First-principles data

| Formula | experiment | Theory | Calculated maximum bandgap in the neighbourhood of the Fermi energy [eV] | Calculated HOMO-LUMO gap [eV] |
|---|---|---|---|---|
| trirutile magnesium antimonate | optical gap = 4.3 eV (powder, optical) | PW91 | 1.219 | 1.219 |
| luzonite-type Al₀.₂₅Ga₀.₇₅As | Al0.25Ga0.75As (alloy, F-43m): band gap = 1.81 eV (film, 300 K, direct, reflectivity) | DFT-PBEsol | 0.889 | 0.889 |